First-principles data

- Au$_2$CuTa$_4$ (space group Cmmm, No. 65): DFT-LDA electronic density of states near the Fermi level (within about 0.2 eV) 0.776 states/eV per atom
- CMgZr$_2$ (space group P6$_3$/mmc, No. 194): sX-LDA electronic density of states near the Fermi level (within about 0.2 eV) 0.628 states/eV per atom
- Sr2Cr3As2O2 (space group I-4m2): mBEEF electronic density of states near the Fermi level (within about 0.2 eV) 0.340 states/eV per atom, spin polarization near the Fermi level 18.39 %, highest spin magnetic moment among all atomic sites 3.540 μ_B; vs lab value: Sr2Cr3As2O2 (I4/mmm): ordered moment 3.34 μB (for Cr, neutron powder diffraction)
- Fe$_4$HfSi$_3$ (space group P4/mmm, No. 123), -1% (001) biaxial strain: r2SCAN meta-GGA (remark: doubtful: the average over energy may be far from the value at the Fermi level itself, and can even change the other way) electronic density of states near the Fermi level (within about 0.2 eV) 0.271 states/eV per atom
- AgAlNi (space group Cmcm, No. 63): AM05 electronic density of states near the Fermi level (within about 0.2 eV) 0.420 states/eV per atom
- CuP$_2$Sn (space group I$\bar{4}$2d, No. 122): DFT-LDA electronic density of states near the Fermi level (within about 0.2 eV) 0.477 states/eV per atom
- CuNb (space group Pmmn, No. 59): DFT-LDA electronic density of states near the Fermi level (within about 0.2 eV) 0.617 states/eV per atom, Fermi velocity averaged over the Fermi surface 3.711 10⁵ m/s
- Al$_4$Cu$_3$Ti (space group P4/mmm, No. 123): rVV10 electronic density of states near the Fermi level (within about 0.2 eV) 0.445 states/eV per atom
- alpha-Ti (space group P63/mmc), -2.4% biaxial strain in the (10-10) plane: HSE06 hybrid DFT electronic density of states near the Fermi level (within about 0.2 eV) 0.590 states/eV per atom, Fermi velocity averaged over the Fermi surface 4.222 10⁵ m/s, E$_{strain}$ 13.40 meV/atom, mean in-plane normal stress in the tension-positive convention -5.553 GPa
- beta-As$_2$BaZn$_2$ (space group I4/mmm, No. 139): optB86b-vdW electronic density of states near the Fermi level (within about 0.2 eV) 0.048 states/eV per atom
- La3ZnIn2 (space group P4/mmm): SCAN+rVV10 electronic density of states near the Fermi level (within about 0.2 eV) 0.815 states/eV per atom
- antiperovskite AlCLa$_3$: r2SCAN meta-GGA electronic density of states near the Fermi level (within about 0.2 eV) 0.625 states/eV per atom
- Sr$_2$Y (space group R$\bar{3}$m, No. 166): r2SCAN meta-GGA electronic density of states near the Fermi level (within about 0.2 eV) 2.069 states/eV per atom, Fermi velocity averaged over the Fermi surface 1.798 10⁵ m/s, direction-averaged Drude plasma frequency 2.488 eV, ħω_p,c 2.949 eV, bulk resistivity × MFP, directional mean 18.00 10⁻¹⁶ Ω m², in-plane ρ$_0$ × λ (⊥ c) 20.53 10⁻¹⁶ Ω m²
- InNiSn (space group P4$_2$/mmc, No. 131): AM05 electronic density of states near the Fermi level (within about 0.2 eV) 0.441 states/eV per atom
- InTi$_2$W (space group P4/mmm, No. 123), +3% strain applied along the [110] axis: WC electronic density of states near the Fermi level (within about 0.2 eV) 0.666 states/eV per atom, Fermi velocity averaged over the Fermi surface 3.252 10⁵ m/s
- Ni$_2$ScZr (space group Fm$\bar{3}$m, No. 225): r2SCAN meta-GGA electronic density of states near the Fermi level (within about 0.2 eV) 0.827 states/eV per atom, Fermi velocity averaged over the Fermi surface 4.163 10⁵ m/s, direction-averaged Drude plasma frequency 5.465 eV, bulk resistivity × MFP, directional mean 7.761 10⁻¹⁶ Ω m²
- MgYLu2O (space group P4/mmm), on the lattice of MgYSc2O: r2SCAN meta-GGA electronic density of states near the Fermi level (within about 0.2 eV) 0.460 states/eV per atom, direction-averaged Drude plasma frequency 3.473 eV, ab-plane unscreened plasma frequency 3.358 eV, ħω_p,c 3.692 eV, bulk resistivity × MFP, directional mean 18.70 10⁻¹⁶ Ω m², in-plane ρ$_0$ × λ (⊥ c) 20.07 10⁻¹⁶ Ω m²
- Al$_3$InNi$_4$ (space group P4/mmm, No. 123): DFT (PBEsol) electronic density of states near the Fermi level (within about 0.2 eV) 0.424 states/eV per atom, Voigt–Reuss–Hill shear modulus 64.22 GPa, VRH-averaged elastic modulus E 170.1 GPa, elastic stiffness constant C$_{11}$ 202.2 GPa, elastic stiffness constant C$_{12}$ 142.1 GPa, elastic stiffness constant C$_{13}$ 135.9 GPa
- AlInSc$_2$ (space group Fm$\bar{3}$m, No. 225), with the lattice vectors of Sc$_2$ZnIn: r2SCAN+SOC electronic density of states near the Fermi level (within about 0.2 eV) 0.453 states/eV per atom, Fermi velocity averaged over the Fermi surface 2.886 10⁵ m/s
- Au$_2$Cu$_3$ (space group R$\bar{3}$m, No. 166): HSE06 hybrid DFT electronic density of states near the Fermi level (within about 0.2 eV) 0.230 states/eV per atom
- D022 Pd$_3$V, -1% (001) biaxial strain: DFT (PBEsol) electronic density of states near the Fermi level (within about 0.2 eV) 0.838 states/eV per atom, Fermi velocity averaged over the Fermi surface 2.987 10⁵ m/s, spin polarization near the Fermi level 19.32 %, highest spin magnetic moment among all atomic sites 0.339 μ_B, E$_{strain}$ 2.530 meV/atom, mean in-plane normal stress in the tension-positive convention -2.832 GPa
- LaPd5Al2 (space group I4/mmm): PBEsol+SOC electronic density of states near the Fermi level (within about 0.2 eV) 0.307 states/eV per atom
- S$_6$SnTaZr (space group P3m1, No. 156), at 1 gigapascals: HISS electronic density of states near the Fermi level (within about 0.2 eV) 0.221 states/eV per atom
- V2Os (space group P-3m1): DFT (PBEsol) electronic density of states near the Fermi level (within about 0.2 eV) 0.576 states/eV per atom, Voigt–Reuss–Hill shear modulus 134.1 GPa, VRH-averaged elastic modulus E 347.8 GPa, elastic stiffness constant C$_{11}$ 453.5 GPa, elastic stiffness constant C$_{12}$ 194.0 GPa, elastic stiffness constant C$_{13}$ 203.8 GPa
- inverse Heusler CoFe$_2$Si, (001)-plane biaxial strain: +1.5%, cell clamped out of plane: PBEsol+SOC electronic density of states near the Fermi level (within about 0.2 eV) 0.449 states/eV per atom, highest spin magnetic moment among all atomic sites 2.626 μ_B, largest absolute orbital contribution to an atom's magnetic moment 0.049 μ_B
- tungsten mononitride (WN) (space group Pnma, No. 62): HSE06 hybrid DFT electronic density of states near the Fermi level (within about 0.2 eV) 0.295 states/eV per atom
- AgLa$_2$Sc (space group P4mm, No. 99): vdW-DF electronic density of states near the Fermi level (within about 0.2 eV) 1.570 states/eV per atom, Fermi velocity averaged over the Fermi surface 2.484 10⁵ m/s
- AlCu$_6$Mg (space group P$\bar{6}$m2, No. 187): rMS-RPBEl (remark: doubtful) electronic density of states near the Fermi level (within about 0.2 eV) 0.331 states/eV per atom
- AsGa$_3$InSb$_3$ (space group Cm, No. 8), at 1.5 gigapascals: optB88-vdW electronic density of states near the Fermi level (within about 0.2 eV) 0.395 states/eV per atom
- Ge4CuSSe4 (space group R3m): rVV10 electronic density of states near the Fermi level (within about 0.2 eV) 0.334 states/eV per atom
- GaNb$_5$ (space group P2/m, No. 10), +0.75% strain applied along the [100] axis: r2SCAN+D3(BJ) electronic density of states near the Fermi level (within about 0.2 eV) 0.819 states/eV per atom
- MgSi$_3$Sr (space group I$\bar{4}$m2, No. 119): r2SCAN meta-GGA electronic density of states near the Fermi level (within about 0.2 eV) 0.286 states/eV per atom, direction-averaged Drude plasma frequency 4.580 eV, ab-plane unscreened plasma frequency 4.948 eV, ħω_p,c 3.735 eV, bulk resistivity × MFP, directional mean 19.62 10⁻¹⁶ Ω m², in-plane ρ$_0$ × λ (⊥ c) 17.98 10⁻¹⁶ Ω m²